First-principles data

crystal; symmetry; system; method; remark; result; experiment
hexagonal Ga3IrFeTi3; P-6, #174; -; AM05; -; average DOS within approximately ±0.4 eV of the Fermi level 0.573 states/eV per atom; -
orthorhombic Al2Mo; Cmmm, #65; in the TaAl2 lattice; r²SCAN; -; "average distance from each atom to its closest neighbor 2.677 Å; ⟨d_NN⟩ (Mo site, 12-fold coordination) 2.850 Å"; -
hexagonal RhSc6P2; P-62m, #189; -; PET-OMat-S (machine-learned potential); -; "elastic stiffness constant C44 58.39 GPa; Poisson's ratio from the Hill-averaged bulk and shear moduli 0.318; polycrystalline P-wave velocity 5.663 km/s; polycrystalline transverse sound velocity 2.927 km/s; Debye temperature derived from elastic moduli 363.6 K"; -
monoclinic ordered Si0.5Ge2.5N4; Cc, #9; -; PBEsol; doubtful: two programs disagree under PBEsol; formation enthalpy -0.3 eV atom⁻¹; -
cubic Ni2TiMg; Fm-3m, #225; -; HSE06; -; "average DOS within approximately ±0.2 eV of the Fermi level 0.580 states/eV per atom; average Fermi velocity 5.304 10⁵ m/s; modulus of rigidity (Hill average) 46.68 GPa; E_Hill 125.9 GPa; elastic stiffness constant C11 177.1 GPa; elastic stiffness constant C12 119.0 GPa"; -
orthorhombic lanthanum scandate; Pnma, #62; -1.2% [010] uniaxial strain; r²SCAN; -; "lowest Γ-point phonon frequency excluding acoustic modes (imaginary reported as negative) 91.64 1/cm; mean high-frequency relative permittivity 4.634; static refractive index n(0) averaged over directions 2.153"; LaScO3 (Pnma): refractive index 2.11 (film, ellipsometry at 400 nm)
cubic ZnW2O4; Fd-3m, #227; -0.75% biaxial strain parallel to (111); PBEsol; -; calculated E_g 0.0 eV; -
trigonal ordered RbLaS0.5Se1.5; P3m1, #156; -; vdW-DF-cx; -; atomic volume 32 Å³ per atom; -